At the PBE0@PBE level, wurtzite GaN in P63mc (at 4 GPa) shows a calculated bandgap of 4.03 eV. In the lab, GaN (wurtzite, P63mc) at ambient pressure shows a band gap of 3.4 eV (at Γ).
At the RPBE level, InBSb$_{2}$ in P-4m2 shows a calculated bandgap of 0.00 eV.
According to GW (G0W0@PBE), villiaumite (sodium fluoride) (-1% strain applied along the [111] axis) has a calculated bandgap of 10.56 eV. Experimentally, unstrained NaF (Fm-3m) has a band gap of 11.5 eV.
According to GW (G0W0@PBE), the scandium aluminum nitride Sc$_{2}$AlN$_{3}$ in P-3m1 has a calculated bandgap of 1.34 eV.
At the HSE06@PBE level, the barium cadmium fluoride BaCdF$_{4}$ in P4/mmm shows a calculated bandgap of 6.02 eV.
According to HSE06@PBE, 3C-silicon carbide in F-43m has a calculated bandgap of 2.27 eV. As measured, it has a band gap of 2.39 eV (3C, 298 K).
At the PBEsol level, rock-salt CsBr in Fm-3m shows a calculated bandgap of 4.32 eV. Experiment gives CsBr (Pm-3m) a band gap of 7.3 eV.
At the HSE06 level, AlSb in F-43m shows a calculated bandgap of 1.69 eV. In the lab, it shows a band gap of 1.63 eV (zincblende).